Calculated properties

- RbK5P2 [P3m1, no. 156]: DFT-PBEsol ΔH_f -0.22 eV/atom
- In5AlN2As4 [P3m1, no. 156], neutral In-site vacancy (site 4 of 5), 36-atom supercell, referenced to the pure elements: DFT-PBEsol ΔE_f 1.47 eV
- (010) Ta11Nb surface [Cmmm, no. 65], d_slab = 20.9 Å: DFT-HSE06 calculated E_g 0.00 eV
- CaYNi2As2 [P-3m1, no. 164], neutral Ca-site vacancy, 24-atom simulation cell: DFT-PBEsol electronic density of states near the Fermi level (within about 0.4 eV) 0.711 states/eV per atom
- L12 TaRh3, substitutional Na on the Ta site, 1 out of 8: DFT (LDA) electronic density of states near the Fermi level (within about 0.4 eV) 0.740 states/eV per atom
- Ti3Ru2Pt [P4/mmm], (110) surface, 8.8 Å film: DFT-HSE06 electronic density of states near the Fermi level (within about 0.2 eV) 0.406 states/eV per atom
- C15 TiCo2 [Fd-3m], As substituting for Ti, 1 in 8: DFT-PBEsol substitution energy E_sub 1.27 eV
- Hf2PtGa2 [C2/m]: DFT-PBEsol bulk modulus K 150 GPa
- red lead (Pb3O4), substitutional P on the O site (site 2 of 2), 1 out of 16: mBEEF net spin magnetisation per cell 0.999 μB, maximum local spin moment 0.338 μB
- (010) CuMnBiSe3 surface [P21/m, no. 11], d_slab = 7.9 Å: DFT-r2SCAN (remark: not the ground state) net magnetic moment μ 0.83 μB/atom
- HfSnS2Te2 [Cm, no. 8], neutral Sn-site vacancy (next to 4 S and 2 Te), 36-atom supercell, referenced to the pure elements: rev-vdW-DF2 (remark: doubtful: it includes the strain energy of another functional's geometry) ΔE_f 2.00 eV
- (100) RbKMgH4 surface [I4mm, no. 107], d_slab = 8.1 Å: sX-LDA IP 3.94 eV
- CuGe [P63/mmc, no. 194]: PET-OMAD-S (machine-learned potential) atomic volume 15.0 Å³/atom
- IrRh4 [I4/m], (110) surface, 12.7 Å film: DFT (LDA) (remark: doubtful: it includes the strain energy of another functional's geometry) surface energy σ 3.42 J/m^2
- chalcopyrite cadmium germanium phosphide [I-42d, no. 122], substitutional Bi on the P site, 1 out of 16: TPSSh calculated widest gap in the density of states around E_F 1.257 eV, calculated ε(lowest unoccupied) − ε(highest occupied) 1.257 eV [measured: CdGeP2 (chalcopyrite, I-42d): band gap = 1.72 eV (300 K, direct, undoped)]
- MnFe3Se4 [P-42m, no. 111], substitutional Te on the Se site, 1 out of 16: DFT-PBEsol cell length a 5.350 Å, c 5.318 Å, avg. dopant–NN distance (4 neighbors) 2.516 Å, atomic volume change ΔΩ/Ω_0 1.160 %
- CaRu6P4 [P-6m2, no. 187], neutral Ru-site vacancy (11-fold site), 33-atom simulation cell: DFT-r2SCAN avg. 1NN radial relaxation around the defect (+ outward, − inward) -0.041 Å, maximum displacement of a host atom from its unrelaxed position 0.154 Å
- Cd4FeOSe4 [I-4, no. 82]: DFT-PBEsol bulk modulus K 61 GPa
- (110) MnFe2F8 surface [I-42m, no. 121], d_slab = 10.0 Å: PBEsol+DMFT (remark: not the ground state) largest local d moment surviving at long times in the paramagnet 4.917 μB, largest instantaneous d-shell magnetic moment 4.925 μB
- AgCu2SbSe4 [I-42m, no. 121], neutral Sb-on-Se antisite defect, 32-atom simulation cell: SG4 electronic density of states near the Fermi level (within about 0.4 eV) 0.348 states/eV per atom
- Ge2SSe, neutral Ge-on-Se antisite in a sheet, 32-atom cell: DFT-PBEsol (remark: doubtful) work function 4.40 eV
- Ga3AlAs4 [R3m], neutral Ga-on-Al antisite (site 2 of 2), 48-atom cell: DFT-r2SCAN avg. 1NN radial relaxation around the defect (+ outward, − inward) 0.001 Å, maximum displacement of a host atom from its unrelaxed position 0.002 Å
- L12 VPt3: DFT-r2SCAN cell length a 3.899 Å [measured: a = 3.879 Å (diffraction)]
- Pt3AgCu8, (001) film, roughly 13 Å in thickness, a {111} face of the cubic parent, outermost copper substituted with cobalt: DFT-PBEsol net magnetic moment μ 0.34 μB/atom